Simulation summary

Q: What does PBE+D3(BJ) give for a sheet of SbNbN2Cl2 (space group No. 160) (2 layers)?
A: The cleavage energy is 0.31 J/m2.

Task: estimate the HSE06@PBE result for the (100) surface of Ag2Se (space group Cmcm) (9.0 Å film).
Answer: calculated smallest direct gap 1.374 eV
When bulk Ag2Se (orthorhombic, P212121) is measured, the band gap is 0.15 eV.

Task: estimate the PBE result for the HfNbAl6 (010) surface (space group No. 12) (5.8 Å film).
Answer: surface energy 1.88 J/m2

Task: estimate the PBE+D3(BJ) result for the (010) surface of InAl4P3As2 (space group Cm) (6.0 Å film).
Answer: ionization potential 5.43 eV

Task: estimate the PET-OMAD-S (machine-learned potential) result for monoclinic ZrO2 (space group P21/c).
Answer: volume 11.6 Å³/atom
Measurements on it find a volume of 11.72 Å³/atom (diffraction).

Task: estimate the HSE06@PBE result for the (110) surface of Rb4HCl3 (space group P4/mmm) (12.9 Å film).
Answer: ionization potential 4.66 eV

Task: estimate the PET-OMat-S (machine-learned potential) result for the (100) surface of CeGa2Al2 (space group I4/mmm) (4.2 Å film).
Answer: surface energy 0.79 J/m2

Q: What does PET-OMAD-S (machine-learned potential) give for the TiWO5 (100) surface (space group No. 31) (5.7 Å film)?
A: The surface energy is 0.67 J/m2.

Task: estimate the PBEsol result for the HfGeO4 (001) surface (space group No. 13) (4.9 Å film).
Answer: mean distance to the nearest neighbour 1.908 Å, distance between the film's outermost nuclei 3.370 Å and shortest distance between two atoms 1.864 Å

Task: estimate the MACE-MPA-0 (machine-learned potential) result for CrMo3 (space group No. 225).
Answer: bulk modulus 303 GPa

Q: What does r2SCAN give for Al_{Sc}⁰ in Sc2AlN3 (space group No. 139) (30-atom cell, from the pure elements) (remark: doubtful: it includes the strain energy of another functional's geometry)?
A: The formation energy is 1.80 eV.

Task: estimate the PET-OMAD-S (machine-learned potential) result for In2SbGa6Al3P12 (space group C2).
Answer: bulk modulus 72 GPa